DFT results

With r2SCAN, we obtain for SiGe3 (space group P3m1) (-0.75% biaxial strain in the (0001) plane) a volume of 21.7 Å³ per atom.
Calculations on hexagonal bismuth tellurochloride (BiTeCl) (space group P6_3mc, #186) ((0001) plane strained biaxially by +1.6%, remaining dimensions unchanged) with GW (G0W0 from LDA) yield a theoretical band gap of 1.68 eV. When BiTeCl (P63mc) is measured, the band gap is 0.77 eV (an absorption edge that doping may raise slightly, at 5 K, by infrared transmission, on thin flakes).
With PBEsol, we obtain for Ba2SnTiO6 (space group Pmm2) a density of 6.675 g/cm³, a mean distance to the nearest neighbour of 2.127 Å, a lattice constant a of 4.049 Å, a lattice constant b of 8.051 Å, a lattice constant c of 4.100 Å and a mean distance from the Ba site to its 12 nearest neighbours of 2.870 Å.
Calculations on tetragonal Ca2FeO6Ta (space group I4/m, #87) with PBE (remark: not the ground state) yield a density of 5.658 g/cm³, a mean distance to the nearest neighbour of 2.084 Å, a lattice constant a of 5.518 Å, a lattice constant c of 7.961 Å and a mean distance from the Fe site to its 6 nearest neighbours of 2.025 Å.
Calculations on trigonal PbS2Zn (space group P3m1, #156) with PET-MAD-S 1.6 (machine-learned potential) (remark: doubtful: the cell is unstable against strain in DFT) yield an elastic constant C11 of 73.75 GPa, an elastic constant C12 of 33.13 GPa, an elastic constant C13 of 21.32 GPa, an elastic constant C33 of 53.47 GPa and an elastic constant C44 of -29.87 GPa.
With r2SCAN, we obtain for a 2D form of zirconium monochloride (ZrCl) (under an in-plane biaxial strain of +1.6%) an energy relative to the unstrained cell of 4.831 meV/atom and a mean in-plane stress, positive in tension of 2.113 N/m.
With PBE, we obtain for Al2CS (space group R3m) a theoretical smallest direct gap of 1.824 eV.
Calculations on monoclinic CaMgO4 (space group P2_1/c, #14) with PBEsol yield a lattice constant a of 5.106 Å, a lattice constant b of 5.015 Å, a lattice constant c of 5.168 Å, a density of 3.222 g/cm³, a mean distance to the nearest neighbour of 1.713 Å and a β of the conventional cell of 91.06 °.
With PBEsol, we obtain for tetragonal Ag6InPb (space group P4/mmm, #123) a density of states within about 0.2 eV of the Fermi level of 0.290 states/eV per atom.
With HSEsol, we obtain for BiAlO3 (space group R3) a theoretical band gap of 3.46 eV.
Calculations on monoclinic Cd3CuO8Sn2 (space group Pm, #6) with SevenNet-l3i5 (machine-learned potential) yield a shear modulus (Hill average) of 36.22 GPa and a Young's modulus (Hill average) of 98.44 GPa.
With PBEsol, we obtain for ε-titanium hydride (space group I4/mmm, #139) ((001) plane strained biaxially by +1.6%, remaining dimensions unchanged) a density of states within about 0.2 eV of the Fermi level of 0.351 states/eV per atom, a mean Fermi velocity of 2.670 10⁵ m/s, an energy relative to the unstrained cell of 3.354 meV/atom and a mean in-plane stress, positive in tension of 5.252 GPa.
With PBE+D3(BJ), we obtain for Hf2P3I3 (space group Pm) (-2% biaxial strain in the (001) plane) a volume of 28.2 Å³ per atom.
Calculations on monoclinic Ca2GaMn2 (space group C2/c, #15) with PBE yield a lattice constant a of 9.810 Å, a lattice constant b of 6.004 Å, a lattice constant c of 7.952 Å and a β of the conventional cell of 103.1 °.
With HSE06, we obtain for hexagonal NaNbSSe (space group P-6m2, #187) (uniaxial strain ε = -0.75% along [0001]) (remark: doubtful: the step to a band edge, which was taken from another method's bands, may not hold here) a theoretical band gap of 1.11 eV.
Calculations on hexagonal BLi6Si2 (space group P-62m, #189) with PBE yield a theoretical band gap of 0.00 eV.
With r2SCAN, we obtain for hexagonal CoCu5Ni4 (space group P-6m2, #187) (remark: doubtful) a theoretical band gap of 0.00 eV.
Calculations on tetragonal CsCuO (space group I4/mmm, #139) with r2SCAN yield a density of 4.780 g/cm³, a mean distance to the nearest neighbour of 2.224 Å, a lattice constant a of 9.756 Å, a lattice constant c of 6.203 Å and a mean distance from the Cs site to its 4 nearest neighbours of 3.069 Å.
Calculations on hexagonal titanium (Ti) (space group P6/mmm, #191) with spline MEAM (force field) yield a bulk modulus of 111 GPa. When Ti (P6/mmm) is measured, the bulk modulus is 138 GPa (ω).
Calculations on tetragonal KORb (space group P4/nmm, #129) with MACE-MPA-0 (machine-learned potential) yield a formation energy of -0.96 eV per atom.
With LDA, we obtain for orthorhombic Mg2Na4S3Se (space group Fmm2, #42) (uniaxial strain ε = +3% along [010]) a theoretical band gap of 2.31 eV.
Calculations on tetragonal CHf3N3Ti (space group P4mm, #99) ((110)-plane biaxial strain: -2%) with r2SCAN yield a strain normal to the (110) plane of 0.880 %.
Calculations on InSnO3Br (space group Pmmm) (+2.4% biaxial strain in the (001) plane) with PBEsol yield a mean in-plane stress, positive in tension of 6.184 GPa.
Calculations on orthorhombic AsGaPTl (space group Pmm2, #25) ((001)-plane biaxial strain: +1.5%) with PBEsol yield a volume of 25.1 Å³ per atom.